CH4N2Se [P4/nmm], under 0.5 GPa by rev-vdW-DF2 => computed minimum vertical band gap 3.544 eV
cubic tantalum carbide, (001) in-plane biaxial strain of -0.8% by DFT-PBEsol (remark: without LO-TO splitting) => ω_max(Γ) 588 cm-1
C7H8O2Te [P-1], +1.5% uniaxial strain along [010] by HSEsol => computed minimum vertical band gap 2.989 eV
C18Br2F10N2S2 [P21/c], at 2 GPa by r2SCAN+D3(BJ) => computed minimum vertical band gap 2.062 eV
CoRh2Nb [Ama2] by DFT-r2SCAN => B_0 266 GPa
Sn2CuPd2Au [P3m1], [1-100] axis strained uniaxially by +0.5% by DFT-r2SCAN => lattice parameter along the a axis 4.541 Å, unit-cell edge length c 5.753 Å, D_calc 11.57 g/cc, average nearest-neighbor distance 2.693 Å, longest Cu–neighbour distance in the first coordination sphere 3.474 Å, average Poisson strain -0.272 %
ordered Mg0.25Zn0.75Se0.5Te0.5 [P3m1] by vdW-DF2 => computed minimum vertical band gap 0.706 eV
C4H4N6S2 [C2/c] by rVV10 => average volume per atom 11.5 Å³ per atom; vs lab value: volume 11.82 Å³/atom (293 K, diffraction)
Hf3PtS8 [P-3m1] by DFT (LDA) => computed minimum vertical band gap 1.284 eV
Bi2AcLi2Hg [P-3m1] by SevenNet-0 (machine-learned potential) => formation energy -0.58 eV/atom
GaMnSr [P4/nmm] by DFT-PBEsol => magnetic moment 1.03 μ_B/atom
P13C2 [R-3m] by PET-MAD-S 1.6 (machine-learned potential) (remark: without LO-TO splitting) => ω_max(Γ) 684 cm-1